Calculations on Al₉Y₃N₂ (space group P3̄m1) with HSEsol yield a V/N of 18.1 Å³ per atom.
Calculations on RuIr (space group P3̄m1) with vdW-DF yield a V/N of 14.7 Å³ per atom.
With MACE-MPA-0 (machine-learned potential), we obtain for Zr₃C₂ (space group P4/mbm) a V/N of 13.6 Å³ per atom.
Calculations on MgCd3Zn2S6 (space group Cm) with MACE-MPA-0 (machine-learned potential) yield a V/N of 23.6 Å³ per atom.
Calculations on ordered SnS₀.₂Te₀.₈ (space group Imm2) ((100) plane strained biaxially by +1.5%) with DFT (PBEsol) yield a V/N of 30.7 Å³ per atom.
Calculations on Fe₃Co₆Ni₂Pd₄ (space group Cm) (Cm ordering, 67% unlike pairs) with PET-OMat-S (machine-learned potential) yield a V/N of 12.4 Å³ per atom.
With DFT (PBEsol), we obtain for ordered ZrIrIn₀.₅Al₀.₅ (space group P6̄m2) a V/N of 17.2 Å³ per atom.
Calculations on Si₃As₄ (space group P4̄3m) with BLYP yield a V/N of 24.3 Å³ per atom.
With SOGGA, we obtain for Ti3Pd5 (space group P4/mmm) (-2.4% uniaxial strain along [100]) a V/N of 14.9 Å³ per atom.
With DFT (PBEsol), we obtain for Ag2ZnSnS4 (space group I-42m) a V/N of 22.3 Å³ per atom.
With DFT (PBEsol), we obtain for Ti₃NO₂ (space group P3̄m1) a V/N of 9.5 Å³ per atom.
Calculations on ordered SbScSe₁.₅Te₁.₅ (space group R3m) with rev-vdW-DF2 yield a V/N of 27.8 Å³ per atom.
With hybrid DFT (HSE06), we obtain for RbNaRhF₆ (space group P312) a V/N of 18.6 Å³ per atom.
Calculations on Y₃ScPt₄Ag₄ (space group Cm) with PET-MAD-S 1.6 (machine-learned potential) yield a V/N of 19.7 Å³ per atom.
Calculations on Ca₃SiO (space group Imma) (-0.5% axial strain in the [010] direction) with DFT (PBEsol) yield a V/N of 20.3 Å³ per atom. In the lab, unstrained Ca3SiO (Pnma) shows a volume of 20.98 Å³/atom (diffraction).
With DFT (PBEsol), we obtain for Sc2S3 (space group Fddd) (-1.6% uniaxial strain along [001]) a V/N of 20.4 Å³ per atom.